1. rhombohedral SnC in #160: r2SCANh calculated band gap 1.54 eV
2. tetragonal NbAu in #123: WC calculated band gap 0.00 eV
3. monoclinic B4NP2As in #6: r2SCANh (remark: doubtful) calculated band gap 0.93 eV
4. RuCo3Si8 in Cmmm, at 8 GPa: LDA calculated band gap 0.00 eV
5. VSnO2 in R-3m: HSE calculated band gap 0.00 eV
6. tetragonal WOS in #129: HSE calculated band gap 0.00 eV
7. A15 Nb3Al in Pm-3n, at 4.5 GPa: HISS calculated band gap 0.00 eV [measured: Nb3Al (Pm-3n) at ambient pressure: band gap = 0 eV (a metal, no gap)]
8. orthorhombic Nb8Fe in #69: HSE calculated band gap 0.00 eV
9. trigonal V4Si2CN in #164: HSE calculated band gap 0.00 eV
10. rhombohedral ordered Cd0.25Zn0.75Se0.75Te0.25 in #160: WC calculated band gap 0.39 eV
11. rhombohedral AgAlSe2 in #160: GGA-PBEsol calculated band gap 0.00 eV [measured: AgAlSe2 (chalcopyrite, I-42d): band gap = 2.55 eV]
12. tetragonal Tl2VCl5Br in #107: HSE calculated band gap 0.00 eV